Simulation summary

beta-plumbic oxide, -0.75% strain applied along the [100] axis
functional: DFT (PBEsol)
mean atomic volume: 14 A^3/atom
experiment: unstrained PbO2 (P42/mnm): volume 13.88 Å³/atom (diffraction)

defect chalcopyrite manganese selenogallate
functional: DFT-LDA
mean atomic volume: 23 A^3/atom
experiment: volume 24.76 Å³/atom (diffraction)

Ca₂TlIO₆ in R3
functional: r2SCAN meta-GGA
mean atomic volume: 15 A^3/atom

Re₃N in P-6m2
functional: optB88-vdW
mean atomic volume: 12 A^3/atom

Ba3Hg2Cd2As4 in P-3m1
functional: MACE-MPA-0 (machine-learned potential)
mean atomic volume: 30 A^3/atom

Lu3ScB8 in P6/mmm, +1% biaxial strain in the (11-20) plane
functional: r²SCAN+SOC
mean atomic volume: 11 A^3/atom

CdHg₃SeS₂Te in Cm
functional: r²SCAN+SOC
mean atomic volume: 29 A^3/atom

TaWRe₂P₄ in Fmm2
functional: r²SCAN+SOC
mean atomic volume: 14 A^3/atom

Zr₃TiBi₂P₂ in P3m1
functional: PET-OMat-S (machine-learned potential)
mean atomic volume: 21 A^3/atom

CsRbCdCa2O4 in Cm
functional: r2SCAN meta-GGA
mean atomic volume: 20 A^3/atom

Zr₂InS₄ in P2/m
functional: optB86b-vdW
mean atomic volume: 25 A^3/atom

CsGeSbI6 in P312, at 3 GPa
functional: r2SCAN meta-GGA
mean atomic volume: 41 A^3/atom